First-principles data

Experiment gives NbFeB (P-62m) a volume of 11.22 Å³/atom (diffraction). Calculations on NbFeB (P-62m) with r²SCAN yield a V/N of 11.1 Å3/atom.
With PBE0, we obtain for B20 RuSi a V/N of 12.8 Å3/atom.
Calculations on FeGaV4 (#12) with r²SCAN yield a V/N of 13.4 Å3/atom.
Calculations on Ca2ZrO4 (C2/m) with r²SCAN yield a V/N of 15.8 Å3/atom.
Calculations on Li3O3Sc (#148) with r²SCAN yield a V/N of 9.5 Å3/atom.
With r²SCAN, we obtain for FK2S2V (#10) a V/N of 28.3 Å3/atom.
Calculations on Mg2O8Ti3 (#186) with r2SCANh yield a V/N of 10.8 Å3/atom.
When O3V2 (C2/c) is measured, the volume is 10.01 Å³/atom (diffraction). With r2SCAN+U, we obtain for monoclinic O3V2 a V/N of 10.1 Å3/atom.
Calculations on CTa3 (#166) with r²SCAN yield a V/N of 15.1 Å3/atom.
With vdW-DF3-opt2, we obtain for Cd2SiTe4 (#121) a V/N of 33.9 Å3/atom.
Experimentally, AsCsF4 (P21) has a volume of 21.10 Å³/atom (diffraction). With r²SCAN, we obtain for AsCsF4 (#4) a V/N of 20.9 Å3/atom.
Calculations on O12Rh2S3 (#148) with HSE yield a V/N of 12.5 Å3/atom.